Computed values

Calculations on tetragonal InN4Sc2Y (space group I4/mmm) with SevenNet-l3i5 (machine-learned potential) yield an elastic stiffness coefficient c44 of 105.4 GPa, an isotropic Poisson ratio (VRH) of 0.263, an aggregate compressional wave velocity VP of 7.377 km s⁻¹, a shear sound speed (polycrystalline) of 4.186 km s⁻¹ and a θD^el of 591.8 K.
Calculations on tetragonal Co2IrTa (space group P4/mmm) with MACE-MPA-0 (machine-learned potential) yield an elastic stiffness coefficient c44 of 179.4 GPa, an isotropic Poisson ratio (VRH) of 0.286, an aggregate compressional wave velocity VP of 5.621 km s⁻¹, a shear sound speed (polycrystalline) of 3.079 km s⁻¹ and a θD^el of 432.1 K.
With PET-OMat-S (machine-learned potential), we obtain for hexagonal BiMn6Sn (space group P-6m2) an elastic stiffness coefficient c44 of 72.55 GPa.
Calculations on trigonal AlAs3In3Sb (space group P3m1) with DFT (PBEsol) yield an elastic stiffness coefficient c44 of 21.23 GPa, an isotropic Poisson ratio (VRH) of 0.302, a Vickers hardness predicted by an empirical model of 3.725 GPa, an aggregate compressional wave velocity VP of 4.068 km s⁻¹, a shear sound speed (polycrystalline) of 2.167 km s⁻¹ and a θD^el of 236.4 K.
Calculations on cubic NZr with DFT (PBE) yield an elastic stiffness coefficient c44 of 120.4 GPa, an isotropic Poisson ratio (VRH) of 0.248, an aggregate compressional wave velocity VP of 7.935 km s⁻¹, a shear sound speed (polycrystalline) of 4.593 km s⁻¹ and a θD^el of 660.5 K. Experimentally, it has a C44 of 138 GPa (rock salt), a Poisson's ratio of 0.25 and a Debye temperature of 515 K (B1, calorimetric, computed per mole of metal atoms, not per mole of all atoms, low-temperature specific heat).
Calculations on rock salt SZr (space group Fm-3m) with DFT (PBEsol) yield an elastic stiffness coefficient c44 of 29.70 GPa.
With MACE-MPA-0 (machine-learned potential), we obtain for tetragonal CIn2O (space group P4/mmm) an elastic stiffness coefficient c44 of 76.96 GPa, an isotropic Poisson ratio (VRH) of 0.318, an aggregate compressional wave velocity VP of 5.158 km s⁻¹, a shear sound speed (polycrystalline) of 2.664 km s⁻¹ and a θD^el of 371.2 K.
With PET-MAD-S 1.6 (machine-learned potential), we obtain for hexagonal TeZn (space group P6_3mc) an elastic stiffness coefficient c44 of 20.00 GPa, an isotropic Poisson ratio (VRH) of 0.281, an aggregate compressional wave velocity VP of 3.750 km s⁻¹, a shear sound speed (polycrystalline) of 2.069 km s⁻¹ and a θD^el of 224.7 K. In experiments on TeZn (F-43m), the Poisson's ratio is 0.3, the longitudinal speed of sound is 3.8 km/s (298 K) and the Debye temperature is 225 K (from low-temperature elastic constants, on a single crystal).
Calculations on rhombohedral Ge5Si4Sn (space group R3m) with PET-OMat-S (machine-learned potential) yield an elastic stiffness coefficient c44 of 38.78 GPa, an isotropic Poisson ratio (VRH) of 0.222, a Vickers hardness predicted by an empirical model of 6.594 GPa, an aggregate compressional wave velocity VP of 5.381 km s⁻¹, a shear sound speed (polycrystalline) of 3.218 km s⁻¹ and a θD^el of 370.7 K.
With MACE-MPA-0 (machine-learned potential), we obtain for tetragonal AlGa4N5 (space group I-4) an elastic stiffness coefficient c44 of 151.0 GPa, an isotropic Poisson ratio (VRH) of 0.238, a Vickers hardness predicted by an empirical model of 14.98 GPa, an aggregate compressional wave velocity VP of 7.286 km s⁻¹, a shear sound speed (polycrystalline) of 4.269 km s⁻¹ and a θD^el of 624.9 K.
Calculations on Hf2Zr3N5 (space group R-3m) with PET-MAD-S 1.6 (machine-learned potential) yield an elastic stiffness coefficient c44 of 171.1 GPa, an isotropic Poisson ratio (VRH) of 0.246, an aggregate compressional wave velocity VP of 6.327 km s⁻¹, a shear sound speed (polycrystalline) of 3.672 km s⁻¹ and a θD^el of 530.5 K.
With PET-MAD-S 1.6 (machine-learned potential), we obtain for tetragonal CsF2Na (space group P4/mmm) an elastic stiffness coefficient c44 of 8.49 GPa, an isotropic Poisson ratio (VRH) of 0.311, an aggregate compressional wave velocity VP of 3.701 km s⁻¹, a shear sound speed (polycrystalline) of 1.939 km s⁻¹ and a θD^el of 230.2 K.
Calculations on RbNaTa2O6 (space group P4/mmm) (on the lattice of KNaTa2O6) with SevenNet-l3i5+D3(BJ) (machine-learned potential) yield an elastic stiffness coefficient c44 of 71.13 GPa, an isotropic Poisson ratio (VRH) of 0.274, an aggregate compressional wave velocity VP of 6.847 km s⁻¹, a shear sound speed (polycrystalline) of 3.819 km s⁻¹ and a θD^el of 543.0 K.
Calculations on cubic As4Fe3Mg3 (space group P-43m) with PET-OMat-S (machine-learned potential) (remark: not the ground state) yield an elastic stiffness coefficient c44 of 26.10 GPa.
Calculations on delta-NV with r2SCAN meta-GGA yield an elastic stiffness coefficient c44 of 133.8 GPa, an isotropic Poisson ratio (VRH) of 0.284, an aggregate compressional wave velocity VP of 9.479 km s⁻¹, a shear sound speed (polycrystalline) of 5.208 km s⁻¹ and a θD^el of 841.7 K. As measured, it has a Debye temperature of 527 K (NaCl type, 298 K, diffraction, X-ray Debye-Waller factors). As measured, NV (Fm-3m) has a Poisson's ratio of 0.256 (film, VRH average of measured elastic constants). As measured, NV (cubic, Fm-3m) has a C44 of 132 GPa (epitaxial single-crystal film on MgO(001), 2.6 um thick, SAW velocity directional variation).
With Stillinger-Weber (force field), we obtain for trigonal Cd3HgS3Se (space group P3m1) an elastic stiffness coefficient c44 of 31.14 GPa, an isotropic Poisson ratio (VRH) of 0.264, an aggregate compressional wave velocity VP of 4.287 km s⁻¹, a shear sound speed (polycrystalline) of 2.428 km s⁻¹ and a θD^el of 272.8 K.
Calculations on trigonal C3Ta2V (space group P-3m1) with PET-OMat-S (machine-learned potential) yield an elastic stiffness coefficient c44 of 216.3 GPa.
With DFT-LDA, we obtain for CuAu-ordered Ga2SbAs (space group P-4m2) an elastic stiffness coefficient c44 of 46.21 GPa, an isotropic Poisson ratio (VRH) of 0.261, a Vickers hardness predicted by an empirical model of 5.536 GPa, an aggregate compressional wave velocity VP of 4.501 km s⁻¹, a shear sound speed (polycrystalline) of 2.559 km s⁻¹ and a θD^el of 289.9 K.
Calculations on tetragonal GeO4Zr (space group I-4m2) with MACE-MPA-0 (machine-learned potential) yield an elastic stiffness coefficient c44 of 46.64 GPa, an isotropic Poisson ratio (VRH) of 0.354, an aggregate compressional wave velocity VP of 6.948 km s⁻¹, a shear sound speed (polycrystalline) of 3.303 km s⁻¹ and a θD^el of 470.9 K.
Calculations on Co7Ge2Si2 (space group P3m1) with PET-OMat-S (machine-learned potential) yield an elastic stiffness coefficient c44 of 43.54 GPa.
With PET-OMat-S+D3(BJ) (machine-learned potential), we obtain for trigonal C2HfSi (space group P3m1) an elastic stiffness coefficient c44 of 5.21 GPa and an isotropic Poisson ratio (VRH) of 0.397.
With DFT (PBEsol), we obtain for face-centered cubic Au an elastic stiffness coefficient c44 of 37.34 GPa, an isotropic Poisson ratio (VRH) of 0.430, an aggregate compressional wave velocity VP of 3.302 km s⁻¹, a shear sound speed (polycrystalline) of 1.154 km s⁻¹ and a θD^el of 151.0 K. Experiment gives it a C44 of 42 GPa (fcc), a Poisson's ratio of 0.42 (fcc, as drawn), a longitudinal speed of sound of 3.24 km/s (approximate), a transverse speed of sound of 1200 m/s (293 K, hard-drawn) and a Debye temperature of 165 K (low-temperature value).
Calculations on CuNi3In2 (space group P-6m2) with MACE-MPA-0 (machine-learned potential) yield an elastic stiffness coefficient c44 of 33.90 GPa.
Calculations on hcp Co (space group P6_3/mmc) with CHGNet 0.3.0 (machine-learned potential) yield an elastic stiffness coefficient c44 of 17.27 GPa, an isotropic Poisson ratio (VRH) of 0.350, an aggregate compressional wave velocity VP of 4.031 km s⁻¹, a shear sound speed (polycrystalline) of 1.936 km s⁻¹ and a θD^el of 292.4 K. In the lab, it shows a C44 of 75.3 GPa, a Poisson's ratio of 0.31 (polycrystal, 295 K), a longitudinal speed of sound of 5.73 km/s (298 K), a transverse speed of sound of 3.04 km/s (polycrystal) and a Debye temperature of 445 K (hcp).